At the HSE level, SrScCuSeTe2(110) in Cmcm, #63 (7.9 Å thick film) shows an E_vac − E_VBM of 5.24 eV. According to PET-OMAD-S+D3(BJ) (machine-learned potential), a neutral Li vacancy (V_Li) in LiAg3Br4 in I-42m, #121 (32-site supercell, all Δμ = 0 relative to the elemental phases) has a defect formation enthalpy ΔH_f of 2.95 eV. At the LDA level, Rh4LiSn7 in P1, #1 (middle pair) (remark: doubtful: it includes the strain energy of another functional's geometry) shows a binding energy E_b of the defect pair (negative for attraction) of 0.077 eV. At the r²SCAN level, Se incorporated on the As sublattice (Se_As) in AlB3P3As in Pm, #6 (on 1 of 8 sublattice sites) shows a lattice constant a of 5.675 angstrom, a cell parameter along the b axis of 3.381 angstrom, a c of 5.977 angstrom, an average distance from the dopant site to its 4 nearest neighbors of 2.214 angstrom and a relative variation of the volume per atom of 0.103 %. At the HSE level, Pt incorporated on the Ag sublattice (Pt_Ag) in Sr6AgCu in P-31c, #163 (on 1 of 4 sublattice sites) shows a ΔE_sub of -1.88 eV. At the GGA-PBEsol level, CaSn2 in R-3m shows a cell volume per atom of 30.5 Å³ per atom. At the r²SCAN level, V2Co2Au(100) in P4/mbm, #127 (13.6 Å thick film) shows an electron work function of 4.23 eV. At the DD-RSH-CAM level, Cd incorporated on the Ge sublattice (Cd_Ge) in alpha-germanium monotelluride in R3m, #160 (on 1 of 16 sublattice sites) shows a calculated maximum gap around the Fermi energy of 0.342 eV and a calculated HOMO-LUMO gap of 0.342 eV. Measurements on undoped GeTe (distorted rock salt, R3m) find a band gap of 0.6 eV. According to AM05, a neutral In vacancy (site 3 of 4) in In2AlPAs2 in P3m1 (48-atom cell) has a calculated maximum gap around the Fermi energy of 0.217 eV. According to PET-MAD-S 1.6 (machine-learned potential), HfZr2Ru3 in P-3m1, #164 (remark: without LO-TO splitting) has a top zone-centre optical mode of 195 cm-1. According to r²SCAN, Cu incorporated on the Ru sublattice (Cu_Ru) in Nb6RuIn in Pm-3, #200 (on 1 of 4 sublattice sites) has an electronic density of states near the Fermi level (within about 0.4 eV) of 0.852 states/eV per atom. At the BLYP level, Mg3Au in P6_3cm, #185 shows an electronic density of states near the Fermi level (within about 0.4 eV) of 0.313 states/eV per atom. According to r²SCAN, Hf2Ta3(001) in C2/m, #12 (14.5 Å thick film) has a surface energy σ of 2.26 J m-2. At the r²SCAN level, the (10-10) surface of MgLaAg2 in P63/mmc (8.3 Å film) shows an electronic density of states near the Fermi level (within about 0.2 eV) of 0.749 states/eV per atom. According to HISS, the (11-20) surface of Na2LiCoH6 in P-3m1 (7.5 Å film) has a CBM depth below vacuum of 2.26 eV. At the r²SCAN level, a neutral interstitial H atom (H_i) in wolframite-type iron orthoniobate (24-site supercell, all Δμ = 0 relative to the elemental phases) shows a defect formation enthalpy ΔH_f of -0.35 eV. At the LDA level, a neutral As-on-Al antisite defect (As_Al) (site 2 of 2) in ordered AlAs0.25Sb0.75 in I-42m, #121 (32-site supercell, all Δμ = 0 relative to the elemental phases) (remark: doubtful: it includes the strain energy of another functional's geometry) shows a defect formation enthalpy ΔH_f of 1.55 eV. According to optB88-vdW, ordered Al0.25Ga0.75P0.25As0.5Sb0.25 in P1, #1 has a cell volume per atom of 24.8 Å³ per atom. At the BLYP level, La4InTe3(100) in I4/mmm, #139 (12.8 Å thick film) (remark: doubtful: it includes the strain energy of another functional's geometry) shows a surface energy σ of 0.34 J m-2. At the HSE level, Zn incorporated on the Bi sublattice (Zn_Bi) in monoclinic Ba2BiSbO6 (on 1 of 4 sublattice sites) shows a calculated maximum gap around the Fermi energy of 2.622 eV and a calculated HOMO-LUMO gap of 0.000 eV. At the GGA-PBEsol level, CdHg2SeTe2(100) in Imm2, #44 (6.8 Å thick film) shows a CBM depth below vacuum of 4.31 eV. At the HSE level, Rb2ReI6(111) in Fm-3m, #225 (13.0 Å thick film) (remark: not the ground state) shows a surface energy σ of 0.04 J m-2. According to r²SCAN, Ag incorporated on the Rh sublattice (Ag_Rh) (site 2 of 2) in Ir5Rh3 in P4/mmm, #123 (dopant: Ag, 16.7%) has a lattice constant a of 2.718 angstrom, a c of 15.47 angstrom, an average distance from the dopant site to its 12 nearest neighbors of 2.766 angstrom and a relative variation of the volume per atom of 1.369 %. According to r²SCAN+D3(BJ), ordered CuBr0.5Cl1.5 in Pm, #6 has a lattice constant a of 6.909 angstrom, a cell parameter along the b axis of 3.351 angstrom, a c of 6.606 angstrom, a D_calc of 3.904 g/cc, an avg. NN distance r_NN of 2.305 angstrom and a Cu–neighbour distance averaged over the 4 closest atoms of 2.316 angstrom.